Task: estimate the TPSS result for cubic Mg<sub>2</sub>Ge.
Answer: volume 21.7 Å³ per atom

Q: What does PBE give for In<sub>3</sub>Ga<sub>2</sub>Al<sub>3</sub>N<sub>8</sub> [P3m1] (under uniaxial strain of +1.2% in the [11-20] direction)?
A: The volume is 13.0 Å³ per atom.

Q: What does SevenNet-l3i5 (machine-learned potential) give for Zr<sub>2</sub>CN [C2/c]?
A: The volume is 12.8 Å³ per atom.

Q: What does PBE+D3(BJ) give for S [P3<sub>1</sub>21] ((0001) in-plane biaxial strain of +2.25%)?
A: The volume is 24.8 Å³ per atom.
In the lab, unstrained S (Fddd) shows a volume of 25.76 Å³/atom (298 K, diffraction).

Task: estimate the rev-vdW-DF2 result for SnGeSTe [R3m].
Answer: volume 27.5 Å³ per atom

Task: estimate the PBE result for CuPt-ordered InGaP<sub>2</sub> [R3m] ((0001) in-plane biaxial strain of +2%).
Answer: volume 24.3 Å³ per atom

Q: What does GFN1-xTB (tight binding) give for Ga3Al3As5Sb [P3m1] (+1% biaxial strain in the (0001) plane)?
A: The volume is 24.0 Å³ per atom.

Task: estimate the PBE result for Pt<sub>3</sub>PdSi<sub>4</sub> [Pm] ((001) in-plane biaxial strain of -0.8%).
Answer: volume 15.2 Å³ per atom

Q: What does r2SCAN give for Ti2Nb3N5 [P-6m2]?
A: The volume is 10.6 Å³ per atom.

Q: What does rigid-ion Morse (force field) give for BaAl<sub>2</sub>ZrO<sub>6</sub> [R32] (at p = 4.5 GPa)?
A: The volume is 10.7 Å³ per atom.

Q: What does PBEsol give for InGaN<sub>2</sub> [Cm]?
A: The volume is 13.3 Å³ per atom.

Task: estimate the PBEsol result for ZrS2 [Pca21].
Answer: volume 19.4 Å³ per atom

Task: estimate the LDA result for PbGe<sub>2</sub>C [P3m1].
Answer: volume 18.6 Å³ per atom

Task: estimate the MACE-MPA-0 (machine-learned potential) result for Hf<sub>2</sub>ZrSiO<sub>8</sub> [P-4m2] (at p = 1.5 GPa).
Answer: volume 10.9 Å³ per atom

Q: What does r2SCAN give for GeTiO3 [Pm-3m]?
A: The volume is 11.5 Å³ per atom.

Q: What does GFN1-xTB (tight binding) give for In2GaAl2P5 [Cm]?
A: The volume is 23.3 Å³ per atom.